Within DFT (PBEsol), TaCu₂Al in P4mm, tetragonal is found to have a near-Fermi-level density of states (DOS, window half-width ≈ 0.4 eV) of 0.380 states/eV per atom.
Na₂ZnCl₂Br₂ in Cmmm, orthorhombic was studied in HSE06 hybrid DFT, where its cell volume per atom equals 26 A^3/atom.
As measured, BiTe2Br4 (P-1) has a = 7.26, b = 7.737, c = 9.018 Å (crystal structure analysis, on the paper's own axes). BiTe₂Br₄ in P1̄, triclinic was studied in HSE06+D3, where its lattice constant a equals 7.337 Å, its b-axis length equals 7.816 Å, its c lattice constant equals 9.182 Å, its theoretical density equals 5.082 g/cm³, its average nearest-neighbor distance ⟨dNN⟩ equals 2.743 Å and its mean layer spacing equals 6.049 Å.
Within BEEF-vdW, Ti₃TaNb in C2/m, monoclinic is found to have a near-Fermi-level density of states (DOS, window half-width ≈ 0.2 eV) of 1.424 states/eV per atom.
Within SCAN+rVV10, a neutral Ga vacancy (site 2 of 2) in CdGa4O7 in C2/c (24-atom cell, from the pure elements) (remark: doubtful: it includes the strain energy of another functional's geometry) is found to have a defect formation energy of 9.8 eV.
Within PET-OMat-S (machine-learned potential), Nb₂Si₂₅C₂₇ in R3m, rhombohedral (far pair) is found to have a pair interaction energy (negative = attractive) of 0.028 eV.
The (110) surface of Co3PdNi2 in P4/mmm (3.5 Å film) was studied in HISS (remark: doubtful: the cells may be in different spin or electronic states, so their differences needn't come from the stated change), where its magnetic moment equals 1.5 μB/atom.
Within r2SCAN meta-GGA, a neutral Mg vacancy defect in Mg₂LaZn₄ in I4/mmm, tetragonal (28-atom cell) is found to have an average outward movement of the atoms coordinating the defect site of -0.187 Å and a maximum host-atom displacement Δr_max of 0.382 Å.
Within HSE06+D3(BJ), a neutral Te-on-S antisite in InGaSTe in P6̄m2, hexagonal (32-atom cell) is found to have a calculated maximum bandgap in the neighbourhood of the Fermi energy of 0.262 eV and a calculated HOMO-LUMO energy gap ΔEHL of 0.262 eV.
In₃Ga₄P₃As₄ in R3m, rhombohedral was studied in r2SCAN meta-GGA, where its lattice constant a equals 4.073 Å and its c lattice constant equals 70.24 Å.
Within r2SCAN meta-GGA, an As atom occupying an Al lattice site (13-fold site) in Ti₆Ir₇Al₁₆ in Fm3̄m, cubic (1 in 16) is found to have a substitution energy E_sub of 1.5 eV.
A neutral Si-on-Ga antisite in CdGa2SiO6 in P-3m1 (40-atom cell, from the pure elements) was studied in HSE06 hybrid DFT (remark: doubtful: it includes the strain energy of another functional's geometry), where its defect formation energy equals -1.1 eV.
A neutral Ti vacancy (site 3 of 3) in Ti6RuAlC4 in P-6m2 (48-atom cell) was studied in r2SCAN meta-GGA, where its average outward movement of the atoms coordinating the defect site equals 0.093 Å and its maximum host-atom displacement Δr_max equals 0.114 Å.
The (110) surface of TiCo2Si in Fm-3m (6.0 Å film) was studied in r2SCAN meta-GGA, where its surface formation energy equals 2.4 J m⁻².
GaB₂P₂Sb in P3m1, trigonal was studied in HSEsol, where its calculated Eg (direct) equals 1.178 eV and its hole effective mass (harmonic mean over directions) equals 0.237 m_0.
Within HSE06 hybrid DFT, Zr2S in P-3m1 is found to have a near-Fermi-level density of states (DOS, window half-width ≈ 0.4 eV) of 0.315 states/eV per atom.